## Sr2CdAs2(100) slab (Cmc21), t_film = 4.4 Å
r²SCAN+D3(BJ)-ATM results
electron affinity (EA): 2.68 eV

## AlB2 (P6/mmm)
DFT-LDA results
DOS within ~0.4 eV of EF: 0.111 states/eV per atom

## Mn2Ga2Si, (0001) film, thickness t ≈ 10 Å (ordered-cell indices), In substitution at the outermost Ga sites
DFT-LDA results
DOS within ~0.2 eV of EF: 0.791 states/eV per atom
near-EF spin polarization: 22.14 %
maximum site-projected spin moment: 2.193 μB

## BaSr3RhAu (Pmm2)
r2SCAN meta-GGA results
remark: doubtful: the cell and its end members may not have kept one structure
energy of mixing ΔE_mix (reference states: Sr4RhAu and Ba4RhAu, both in space group P4/mmm): 2.329 meV per atom

## In2Ga3AsSb4(100) slab (Imm2), t_film = 8.7 Å
HSE06 hybrid DFT results
electron affinity (EA): 3.72 eV

## Fe3Pt2, (001) film, ~9 Å thick ({100} of the parent cubic lattice), outermost Fe replaced by Ru
DFT-LDA results
workfunction: 5.59 eV

## Fe3Si (P63/mmc)
vdW-DF-cx results
DOS within ~0.4 eV of EF: 1.170 states/eV per atom
near-EF spin polarization: -15.38 %
maximum site-projected spin moment: 1.471 μB
lab value: Fe3Si (DO3 ordered, Fm-3m): ordered moment = 1.35 μB (for Fe, polarized neutron diffraction)

## Zn2In4SeS7 (Pm)
HSE06+D3(BJ) results
calculated band-gap energy: 1.17 eV

## wolframite-type GaTaO4(001) slab, t_film = 9.9 Å
SCAN+rVV10 results
calculated band-gap energy: 3.37 eV
lab value: bulk GaTaO4 (P2/c): band gap = 4.61 eV (powder, diffuse reflectance)

## Mg2Ga (P-62m), (10-10) surface, 6.7 Å film
v2-sregTM results
workfunction: 3.97 eV

## Yb3Pd4 (R-3), neutral He_{i}, supercell size: 28 atoms, chemical potential limit: Pd-rich
BEEF-vdW results
remark: doubtful: it includes the strain energy of another functional's geometry
E_f: 2.07 eV

## Sc2Au4ZnGa(10-10) slab (R-3m), t_film = 6.6 Å
r2SCAN meta-GGA results
workfunction: 3.99 eV

## Y3ZnGa2 (P-3m1), (10-10) surface, 4.3 Å film
r2SCAN meta-GGA results
remark: doubtful
DOS within ~0.2 eV of EF: 0.731 states/eV per atom

## WMo3S2Te6 (Cm), neutral V_{Te} (site 1 of 6), calculated in a cell of 24 atoms
SCAN+rVV10 results
remark: doubtful
total spin moment ms of the cell: 0.222 μB
maximum site-projected spin moment: 0.215 μB

## Sc2ZrNi4Si4 (Immm)
HSE06 hybrid DFT results
formation enthalpy: -0.91 eV per atom

## BeAg2I4 (I-42m)
r2SCAN meta-GGA results
calculated band-gap energy: 2.98 eV

## Pd3Te2 (Cmcm), (110) surface, 7.4 Å film
HSE06 hybrid DFT results
calculated band-gap energy: 0.00 eV

## B2 YAl(110) slab, t_film = 12.6 Å
MACE-MPA-0 (machine-learned potential) results
surface formation energy: 1.15 J m⁻²

## Sr4Hf3ZrO12 (P-1)
r²SCAN+D3(BJ)-ATM results
calculated max. energy gap near EF: 4.612 eV
calculated energy of the lowest unoccupied state relative to the highest occupied state: 4.612 eV

## Ag2SiSTe2 (Cmc21)
DFT (PBEsol) results
formation enthalpy: -0.11 eV per atom

## Ag2SnSe3 (Cm), neutral V_{Se} (next to 2 Ag and 2 Sn), 36-atom cell, μi = μi(pure element)
r²SCAN+D3(BJ)-ATM results
E_f: 1.81 eV

## Y6NiBr10 (P-1)
r2SCAN meta-GGA results
mean atomic volume: 31.5 Å3/atom

## fergusonite YNbO4 (C2/c), Ag_{Nb}, site fraction 1/4
DFT (PBEsol) results
substitution energy E_sub: 12.41 eV

## LaMn2Al2C (P4/mmm), neutral V_{La}, 24-atom cell, μi = μi(pure element)
mBEEF results
remark: doubtful: it includes the strain energy of another functional's geometry
E_f: 2.70 eV